Simulation summary

At the revTPSS level, Nd₃Ga₃Ge₂O₁₀S₃ (P6̄2c) shows a volume of 15.4 Å³ per atom.
At the vdW-DF3-opt2 level, TbB₂ (P6/mmm) shows a volume of 12.1 Å³ per atom. When it is measured, the volume is 12.20 Å³/atom (diffraction).